Calculated properties

Formula; Space group; System; experiment; Method; Remark; Result
theta-TaN; P-6m2; (11-20) facet, thickness t = 8.8 Å; -; LDA (VWN); -; density of states within about 0.2 eV of the Fermi level 0.516 states/eV per atom
MnCoTe; F-43m; Fe at the Co position (FeCo), sublattice concentration 1/8; -; PET-OMat-S (machine-learned potential); -; substitution energy 0.38 eV
LaYTa2O8; Cm; -; -; SevenNet-0 (machine-learned potential); -; volume 16.3 Å³/atom
AlBN2; P3m1; (11-20) facet, thickness t = 7.1 Å; -; PBEsol; -; ionization energy 5.01 eV
AgCuF4; P21/c; sheet, 1 layer; -; PBE+D3(BJ); doubtful: the gap is so narrow that the bands may be crossed or inverted; calculated band gap 0.06 eV
Cu3Sn; P63/mmc; Co substituting for Cu, 5.56% Co; -; PBEsol; doubtful; "net spin moment of the cell 0.389 μB; largest spin moment on one atom 0.315 μB"
Cu2SnBi; P-6m2; Cd at the Sn position (CdSn), sublattice concentration 1/8; -; AM05; doubtful: it includes the strain energy of another functional's geometry; substitution energy 0.38 eV
ordered ZnTe0.25Se0.75; P-43m; -; -; MACE-MPA-0 (machine-learned potential); -; formation energy -0.64 eV/atom
ordered BiSbSe1.5Te1.5; C2/m; (010) facet, thickness t = 6.3 Å; -; PBEsol; -; ionization energy 4.81 eV
VMo4; Fmmm; -; -; MACE-MPA-0 (machine-learned potential); -; volume 15.3 Å³/atom
MgSiN2; R3m; -; MgSiN2 (Pna21): band gap = 5.6 eV (X-ray emission and absorption); HSE06@PBE; -; calculated band gap 2.96 eV
AlBSb2; P-4m2; -; -; MACE-MPA-0 (machine-learned potential); -; volume 23.8 Å³/atom
BiSeI; Pnma; S at the I position (SI), sublattice concentration 1/8; -; PET-OMat-S+D3(BJ) (machine-learned potential); -; substitution energy 1.39 eV
ordered In0.25Ga0.75Se0.625S0.375; P3m1; neutral In on the S site (InS) (site 2 of 3), supercell size: 48 atoms, reference: pure elements; -; LDA; doubtful: it includes the strain energy of another functional's geometry; formation energy 2.94 eV
Mg3Cd3TeS5; P31m; -; -; LDA; -; mean electron effective mass 0.16 m_e
SnSb2Te4; R-3m; sheet, 1 layer; -; r2SCAN; -; electron affinity 4.21 eV
orthorhombic perovskite BaTiO3; -; -; a = 3.99, b = 5.669, c = 5.682 Å (diffraction, on the paper's own axes); PBEsol; -; "lattice constant a 3.956 Å; lattice constant b 5.673 Å; lattice constant c 5.696 Å"
CuBi; P6_3/mmc; (11-20) facet, thickness t = 4.3 Å; bulk CuBi (NiAs type, P63/mmc): band gap = 0 eV (a metal, no gap); PBEsol; -; calculated band gap 0.00 eV
VW2Ge2Si4; Fmmm; (010) surface, 4.0 Å film; -; PBE; -; work function 4.47 eV
ordered Hf0.25Zr0.75O2; P1; -; -; TPSS; doubtful: it includes the strain energy of another functional's geometry; energy of mixing from HfO2 and ZrO2 in the P21/c structure 0.626 meV/atom
A15 Nb3Al; -; Zr at the Nb position (ZrNb), x_Zr = 16.7%; -; PBEsol; doubtful: the average over energy may be far from the value at the Fermi level itself, and can even change the other way; density of states within about 0.4 eV of the Fermi level 1.276 states/eV per atom
PbSi2C3; Imm2; Ga at the Si position (GaSi), sublattice concentration 1/10; -; PBE; -; substitution energy 1.97 eV
Cd2HgSeTe2; P3m1; Br at the Se position (BrSe), sublattice concentration 1/4; -; MACE-MPA-0 (machine-learned potential); -; substitution energy -0.02 eV
ordered Zn0.125Cd0.875S0.25Se0.25Te0.5; Pm; -; -; Stillinger-Weber (force field); -; volume 29.2 Å³/atom
MgZn2O3; P3m1; neutral Zn monovacancy (VZn) (site 2 of 4), supercell size: 36 atoms, reference: pure elements; -; PBE; -; formation energy 5.40 eV
TaNb2N3; Amm2; W at the Ta position (WTa), x_W = 20%; -; PW91; -; density of states within about 0.4 eV of the Fermi level 0.090 states/eV per atom
ordered Hf0.5Ti0.5Si2; Amm2; -; -; PET-OMAD-S (machine-learned potential); -; formation energy -0.66 eV/atom
GeSi2N4; Cc; neutral N monovacancy (VN) (site 1 of 4), 28-atom host supercell; -; PBE; -; "mean outward shift of the defect site's first shell of neighbours -0.060 Å; largest shift of a host atom 0.283 Å"
Ta5NbCN2; P1; -; -; PBE; -; volume 13.6 Å³/atom
Cs2NaLiH4O4; Cm; -; -; PBEsol; -; volume 16.6 Å³/atom
H4MnO2BrCl; Cm; -; -; TPSS; -; net magnetic moment 0.56 μB/atom
Cu3SbSe4; I-42m; (100) surface, 14.1 Å film; -; r2SCAN; doubtful: the cell's symmetry or starting geometry may have kept it from a lower structure; density of states within about 0.2 eV of the Fermi level 0.523 states/eV per atom